Computed values

Crystal & Space group & System & experiment & Functional & Atomic volume [Å3/atom] \\
\hline
TiRuAl3 & #156 & - & - & LDA & 16 \\
YBiTe & #129 & - & - & r2SCANh & 30 \\
Sr3Cu2O5 & #71 & - & - & MACE-MPA-0 (machine-learned potential) & 14 \\
SiGe & R3m & - & - & HSE & 21 \\
CsPuCO5 & P63/mmc & - & - & MACE-MPA-0 (machine-learned potential) & 18 \\
ZrTa2Mo2C5 & #12 & (100)-plane biaxial strain: +1% & - & r²SCAN & 11 \\
SnSSe & #57 & - & - & rVV10 & 31 \\
La2Au3Al4Ge & #115 & - & - & HSE & 21 \\
AuCl3 & #14 & -0.5% [100] uniaxial strain & unstrained AuCl3 (P21/c): volume 26.81 Å³/atom (diffraction) & HSE06+D3 & 28 \\
alpha-NbPt3 & - & (001)-plane biaxial strain: -1% & unstrained NbPt3 (P21/m): volume 15.35 Å³/atom (diffraction) & r²SCAN & 15 \\
cubic CsPbBr3 & #221 & -3% [001] uniaxial strain & unstrained CsPbBr3 (Pm-3m): volume 40.45 Å³/atom (diffraction) & GGA-PBEsol & 39 \\
Cu2HgGa2S5 & #8 & - & - & GGA-PBEsol & 20 \\